DFT results

We ran BLYP on TiFe (Pm-3m) and found that its elastic constant C$_{33}$ is 352 GPa, its elastic constant C$_{44}$ is 62.8 GPa and its elastic constant C$_{66}$ is 62.8 GPa. When it is measured, the C44 is 74.9 GPa (B2 (CsCl type), ultrasonic resonance and velocity). When cubic gallium arsenide is calculated with DFT-r2SCAN, the elastic constant C$_{33}$ is 117 GPa, the elastic constant C$_{44}$ is 60.4 GPa and the elastic constant C$_{66}$ is 60.4 GPa. Measurements on it find a C44 of 59.44 GPa (zincblende, single crystal, 298 K, adiabatic). When uvarovite garnet Ca$_3$Cr$_2$Si$_3$O$_{12}$ is calculated with revPBE+D3, the elastic constant C$_{33}$ is 286 GPa, the elastic constant C$_{44}$ is 78.8 GPa and the elastic constant C$_{66}$ is 78.8 GPa. Experiment gives it a C44 of 84 GPa (uvarovite, garnet, single crystal, 298 K). We ran optB86b-vdW on rock salt lithium chloride and found that its elastic constant C$_{33}$ is 62.9 GPa, its elastic constant C$_{44}$ is 26.4 GPa and its elastic constant C$_{66}$ is 26.4 GPa. Experiment gives it a C44 of 24.9 GPa (300 K).